Calculated properties

Compound & Symmetry & Functional & Remark & Result & observed \\
\hline
K3LiSi4 & Pnma & r2SCAN & - & average QTAIM charge of K 0.77 e; average QTAIM charge of Li 0.86 e; average QTAIM charge of Si -0.79 e & - \\
TiPt7Si2 & I4/mmm & r2SCAN & - & elastic modulus c11 347 GPa; elastic modulus c12 216 GPa; elastic modulus c13 168 GPa; elastic modulus c33 368 GPa; elastic modulus c44 85.7 GPa; elastic modulus c66 147 GPa & - \\
ordered Hf0.25Zr0.75 & Pmm2 & r2SCAN & metallic, and in good metals electrons carry most of the heat & electronic contribution to the thermal conductivity at room temperature (Wiedemann–Franz law) 18 W/mK; K/G 2.13; longitudinal wave velocity 4.46 km s⁻¹; sound velocity v_T (shear mode) 2.40 km s⁻¹; Debye sound velocity v_D 2.67 km s⁻¹; Debye temperature θ_D 279 K; minimum lattice thermal conductivity κ_min 0.63 W/mK & - \\
Sr7Al13 & P-3m1 & r2SCAN & - & average QTAIM charge of Sr 1.23 e; average QTAIM charge of Al -0.66 e & - \\
Sr2Ir2O7 & Fd-3m & r2SCAN & - & shear modulus 83.4 GPa; elastic modulus (E) 215 GPa; Poisson's ratio 0.29; volumetric mass density 7.86 g cm⁻³; B 172 GPa; universal anisotropy factor A_U 0.24 & - \\
Yb3Pt2Ga9 & Immm & r2SCAN & - & reflectivity at 450 nm 57 %; reflectivity at 550 nm 59 %; reflectivity at 633 nm 59 %; reflectivity at 650 nm 59 % & - \\
C6H6N4Ni & Pbcn & r²SCAN+rVV10 shifted to the HSE06 gap & - & E_onset (direct absorption, α = 1/μm) 4.73 eV; theoretical blueshift of the absorption onset from the bandgap 0.45 eV; E_onset (direct absorption, α = 10/μm) 6.51 eV; direct absorption coefficient at 589 nm 0.00 per μm; ideal solar cell efficiency for a 0.5 μm thick absorber with direct absorption only 0.0 % & - \\
TlH2PO4 & P2_1/c & r2SCAN & - & electron density-of-states effective mass 2.4 m₀; electron effective density of states (Nc) at room temperature 9.3e+19 cm^-3; energy of the next conduction band above the lowest one 0.00 eV; valence-band hole effective mass 2.5 m₀; hole DOS mass m_dh 3.3 m₀; N_v at room temperature 1.5e+20 cm^-3 & - \\
CrV3O9 & C2/c & r²SCAN+U & - & elastic modulus c44 21.5 GPa; elastic modulus c55 43.5 GPa; elastic modulus c66 42.2 GPa; elastic modulus c15 -6.8 GPa; elastic modulus c25 6.8 GPa; elastic modulus c35 8.3 GPa & - \\
Cs2AuICl6 & I4/mmm & HSE06 & - & theoretical minimum direct band gap 0.83 eV; theoretical E_gap with SO coupling 0.45 eV; theoretical smallest direct gap including spin–orbit coupling (SOC) 0.55 eV & - \\
Sr2Ni3PtSn4 & P-4m2 & r2SCAN & - & N(E_F) 0.52 per eV per atom & - \\
Ra2Ca2Bi2S & I4/mmm & r²SCAN+rVV10 & - & atomic volume 37.4 Å³/atom & - \\
Cd2Zn2SF6 & Fd-3m & r2SCAN & - & VB1–VB2 splitting 0.00 eV & - \\
La2Ir & Pnma & r2SCAN & - & bare Drude plasma energy 2.22 eV; smallest principal Drude plasma energy ħω_p 2.15 eV; lowest bulk plasmon energy 10.98 eV; plasmonic quality factor −ε_1/ε_2 at 633 nm 0.39; absorptance averaged over the solar spectrum in the opaque limit 47 %; luminous transmittance of a 10 nm thick film 47 % & - \\
KNa(SH)2 & C2/m & r²SCAN with spin–orbit coupling & - & SOC-induced valence-band spin splitting 0.00 meV; linear-in-k valence-band spin-splitting parameter 0.00 eV Å; CB spin splitting 0.00 meV; linear spin-splitting coefficient of the conduction band 0.00 eV Å & - \\
Ti5Al2C2N & R-3m & r2SCAN & - & number of electrons in occupied 3d states per Ti atom 2.8; centre of gravity of the occupied Ti 3d states with respect to the Fermi energy -2.56 eV; number of electrons in occupied 3p states per Al atom 2.3; centre of gravity of the occupied Al 3p states with respect to the Fermi energy -2.72 eV; number of electrons in occupied 2p states per C atom 3.3; centre of gravity of the occupied C 2p states with respect to the Fermi energy -3.31 eV & - \\
Ti5Pt6Al & Cmmm & r2SCAN & - & N(E_F) with SOC 0.57 per eV per atom; atomization energy per atom with SOC 5.79 eV/atom & - \\
KPu2SnCl8 & P2/m & r²SCAN+U & - & intraband plasma frequency 0.40 eV; Fermi velocity v_F (rms) 0.74 ×10⁵ m/s; ρ_0λ product 244 ×10⁻¹⁶ Ω m²; lowest free-carrier plasma energy 0.06 eV; maximum plasma frequency 0.68 eV; resistivity–mean free path product along the best axis 88.6 ×10⁻¹⁶ Ω m² & - \\
Pd3TiSe4 & P-43m & r²SCAN+rVV10 & - & ⟨V_Bader⟩(Pd) 21.4 Å³; ⟨V_Bader⟩(Ti) 10.0 Å³; ⟨V_Bader⟩(Se) 28.9 Å³ & - \\
C5H7N2O3PZn & P2_1/c & r²SCAN+rVV10 shifted to the HSE06 gap & - & E_onset (direct absorption, α = 1/μm) 4.06 eV; theoretical blueshift of the absorption onset from the bandgap 0.03 eV; E_onset (direct absorption, α = 10/μm) 4.32 eV; direct absorption coefficient at 589 nm 0.00 per μm; ideal solar cell efficiency for a 0.5 μm thick absorber with direct absorption only 0.0 % & - \\
La2TiRh4As3 & P-4m2 & r2SCAN & - & Ti quadrupolar coupling constant C_Q (absolute value) 10.7 MHz; highest ν_NQR(Ti) 2.28 MHz & - \\
CuZnFe4O8 & R3m & r²SCAN+U & - & copper site moment 0.66 Bohr magnetons; zinc site moment 0.03 Bohr magnetons & - \\
In2Te5 & I4/m & r²SCAN+rVV10 & - & ab-plane effective electron mass 0.66 m₀; electron mass parallel to the c-axis 0.16 m₀ & - \\
Cu7S4 & Pnma & r2SCAN & - & atomic volume 15.2 Å³/atom & volume 15.48 Å³/atom (diffraction) \\